Simulation summary

cubic double perovskite NbAlSr$_{2}$O$_{6}$, biaxial ε$_{∥}$ = -1%, (110) plane by DD-r²SCANH → theoretical smallest direct gap 5.464 eV
RuPt$_{2}$Mo$_{4}$Nb [P$\bar{4}$m2] by HSE → lowest optical phonon at the zone centre (negative if imaginary) 99.61 cm⁻¹
ZnTe [F-43m] by revTPSS → volume 28.0 Å³/atom [lab value: volume = 28.22 Å³/atom (diffraction)]
LaLuZrGa2 [I-4m2] by GGA-PBEsol → density of states within about 0.2 eV of the Fermi level 1.024 states/eV per atom, shear modulus (Hill average) 34.73 GPa, Young's modulus (Hill average) 89.83 GPa, elastic constant C11 99.33 GPa, elastic constant C12 54.45 GPa, elastic constant C13 54.87 GPa
In3AlNP3 [Cm], +5.4% shear strain between [001] and [010] by r²SCAN → lowest optical phonon at the zone centre (negative if imaginary) 58.94 cm⁻¹
W3VCN [Imm2], +1.5% biaxial strain in the (010) plane by PET-MAD-S 1.6 (machine-learned potential) → energy relative to the unstrained cell 9.824 meV/atom, mean in-plane stress, positive in tension 8.509 GPa
ordered SnCdS$_{0.5}$Se$_{1.5}$ [R3m] by MACE-MPA-0 (machine-learned potential) → shear modulus (Hill average) 17.98 GPa, Young's modulus (Hill average) 48.45 GPa, elastic constant C11 73.13 GPa, elastic constant C12 42.28 GPa, elastic constant C13 41.89 GPa, elastic constant C33 77.19 GPa
VZrHf$_{2}$N$_{4}$ [Pmmm] by r²SCAN+D3(BJ) → magnetic moment 0.27 μB/atom
HfTi5Mo2Ga4 [C2/m], +1.6% biaxial strain in the (001) plane by GGA-PBEsol → lowest optical phonon at the zone centre (negative if imaginary) 84.21 cm⁻¹
NaC [P$\bar{6}$2m] by r²SCAN → density 1.791 g/cm³, mean distance to the nearest neighbour 1.958 Å, lattice constant a 6.672 Å, lattice constant c 5.051 Å, mean distance from the Na site to its 6 nearest neighbours 2.677 Å [lab value: NaC (I41/acd): density = 1.58 g/cm³ (288 K)]
PbHf$_{2}$GeO$_{8}$ [Cmm2] by AM05 (remark: doubtful: it includes the strain energy of another functional's geometry) → formation energy -2.24 eV/atom
SrFeIrSe6 [P312] by HSE (remark: doubtful) → shear modulus (Hill average) 22.62 GPa, Young's modulus (Hill average) 60.62 GPa, elastic constant C11 103.9 GPa, elastic constant C12 51.91 GPa, elastic constant C13 34.31 GPa, elastic constant C33 119.1 GPa